Simulation summary

compound; space group; system; experimental value; theory; average volume per atom [A^3/atom]
magnesium silicide; #225; -; volume 21.22 Å³/atom (diffraction); LDA; 20.4
antifluorite lithium oxide; -; (001)-plane biaxial strain: -1%; unstrained Li2O (Fm-3m): volume 8.19 Å³/atom (diffraction); GGA-PBEsol; 7.9
zincblende zinc telluride; -; at a pressure of 1.5 GPa; ZnTe (F-43m) at ambient pressure: volume 28.08 Å³/atom (diffraction); Stillinger-Weber (force field); 27.6
Nb2VCN2; #187; -; -; GGA-PBEsol; 10.1